{"compound": "Y₃Sc₂Al₃O₁₂ garnet", "method": "an estimate of Ce³⁺'s light (PBEsol ΔSCF and a learned potential's force constants, scaled to measurement)", "estimated Ce³⁺ 5d–4f photoluminescence (PL) energy [eV]": 2.52}